We ran PBEsol on Pb3Si5 (P3m1) and found that its cell volume per atom is 26 A^3/atom.
We ran revPBE on InBN2 (P3m1) and found that its m_h* (harmonic average over directions) is 0.330 mₑ.
When Mn3VO8 (Pmmm) ((010) plane strained biaxially by +0.5%) is calculated with PBE, the cell length a is 2.876 Å, the b lattice parameter is 6.302 Å, the c is 6.385 Å, the density is 4.933 g cm⁻³, the average distance from each atom to its closest neighbor is 1.902 Å and the minimum first-shell coordination distance d_min of O is 1.894 Å.
We ran rVV10 on HfPtTe4 (P2/m) and found that its formation energy per atom is -0.4 eV/atom.
When ordered SnS1.25Se0.75 (R3m) is calculated with r2SCAN, the m_h* (harmonic average over directions) is 0.718 mₑ.
When cinnabar CdTe (P3121) is calculated with HSE06@PBE, the calculated minimum direct band gap is 0.894 eV. When CdTe (sphalerite, F-43m) is measured, the band gap is 1.5 eV (at Γ).
When δ-WN is calculated with AM05, the cell volume per atom is 10 A^3/atom. In experiments on it, the volume is 10.23 Å³/atom (diffraction).
When rocksalt TiN is calculated with PBEsol, the DOS near E_F (about ±0.2 eV) is 0.403 states/eV per atom and the mean Fermi speed is 7.337 10⁵ m/s.